Simulation summary

Q: What does r²SCAN+rVV10 give for SrLiBO3 [P2_1/c]?
A: The volume is 11.3 Å³ per atom.
In experiments on it, the volume is 11.64 Å³/atom (diffraction).

Task: estimate the revPBE+D3 result for orthorhombic lithium thiogallate.
Answer: volume 19.2 Å³ per atom
In the lab, it shows a volume of 19.90 Å³/atom (diffraction).

Task: estimate the r²SCAN0 result for C15 Ni2Sc.
Answer: volume 13.8 Å³ per atom
In experiments on it, the volume is 13.84 Å³/atom (diffraction).

Q: What does r²SCAN0 give for euclase (BeAlSiO5H)?
A: The volume is 8.5 Å³ per atom.
Measurements on BeAlSiO5H (P21/c) find a volume of 8.67 Å³/atom (diffraction).